{"formula": "MgCd2S2Se", "sg": "Imm2", "xc": "PBEsol", "volume [Å³/atom]": 25}
{"formula": "Li4Sr3SnSiN6", "sg": "Cm", "xc": "MS0", "mean electron effective mass [m_e]": 0.38}
{"formula": "Mg2Zn4SSe2Te3", "sg": "Pm", "xc": "MACE-MPA-0 (machine-learned potential)", "transverse speed of sound in a polycrystal [km/s]": 2.080, "elastic Debye temperature [K]": 230.1}
{"formula": "La4N2O3", "sg": "C2/m", "xc": "r2SCAN", "remark": "without LO-TO splitting", "highest zone-center phonon frequency [cm-1]": 577}
{"formula": "MgGeN2", "sg": "R-3m", "xc": "AM05", "theoretical smallest direct gap [eV]": 2.905, "experiment": "MgGeN2 (Pna21): band gap 4.28 eV (film, optical transmittance)"}
{"formula": "Mn2Fe2HfZrSi4", "sg": "C222", "case": "sheared by +5.4% between the [010] and [001] axes", "xc": "r2SCAN+rVV10", "density of states within about 0.2 eV of the Fermi level [states/eV per atom]": 0.407, "spin polarisation near the Fermi level [%]": 25.23, "largest spin moment on one atom [μB]": 2.721}
{"formula": "MgMn3SeSTe2", "sg": "Pm", "xc": "r2SCAN", "remark": "not the ground state", "density [g/cm³]": 4.106, "mean distance to the nearest neighbour [Å]": 2.561, "lattice constant a [Å]": 7.416, "lattice constant b [Å]": 4.319, "lattice constant c [Å]": 7.420, "β of the conventional cell [°]": 109.1}
{"formula": "Zr2PdIn", "sg": "P4/mmm", "xc": "LDA", "formation energy [eV/atom]": -0.5}
{"formula": "Li2Tl2STe2Se", "sg": "C2", "xc": "HSEsol", "hole mass (harmonic mean over directions) [m_e]": 0.322, "shear modulus (Hill average) [GPa]": 13.57, "Young's modulus (Hill average) [GPa]": 35.53, "highest zone-centre vibration of the computed cell [cm⁻¹]": 370.4, "energy of mixing from Li2Tl2STe3 and Li2Tl2SSe3 in the C2 structure [meV/atom]": 4.898, "Poisson's ratio (Hill average)": 0.309}
{"formula": "SnWSSe3", "sg": "P3m1", "case": "with the lattice vectors of TiWSSe3", "xc": "rVV10", "remark": "without LO-TO splitting", "highest zone-center phonon frequency [cm-1]": 344}
{"formula": "Zr3AlC", "sg": "Pm-3m", "xc": "r2SCAN", "density [g/cm³]": 5.629, "mean distance to the nearest neighbour [Å]": 2.446, "lattice constant a [Å]": 4.518, "mean distance from the Zr site to its 2 nearest neighbours [Å]": 2.259}
{"formula": "FeAlH6", "sg": "R-3", "xc": "r2SCAN", "elastic constant C44 [GPa]": 39.41, "largest spin moment on one atom [μB]": 0.906, "Poisson's ratio (Hill average)": 0.131, "longitudinal speed of sound in a polycrystal [km/s]": 6.219, "transverse speed of sound in a polycrystal [km/s]": 4.053, "elastic Debye temperature [K]": 683.7}